Compound, Space group, Case, Functional, Mean atomic volume [Å³ per atom], measured
Sr2InNbO6, "Fm-3m, no. 225", -, r2SCAN+D3(BJ)-ATM, 13.6, Sr2InNbO6 (P21/c): volume 13.36 Å³/atom (diffraction)
SrAu2SiSSe3, P1, -, DFT (r2SCAN), 26.4, -
Si4Ge3Sn, "P3m1, no. 156", -, DFT (r2SCAN), 22.8, -
FeSi, Pm-3m, +2% biaxial strain in the (110) plane, hybrid DFT (HSE06), 10.2, -
MgAl2S4, R-3m, -, r2SCAN+D3(BJ), 20.4, MgAl2S4 (Pnma): volume 19.10 Å³/atom (diffraction)
Pt9Al2Sn, P-3m1, -, DFT-PBEsol, 15.1, -
SiGe2, "Pnnm, no. 58", -, r2SCAN+rVV10, 17.9, -
La2PdCuAl4, "Amm2, no. 38", -, r2SCAN+SOC, 21.0, -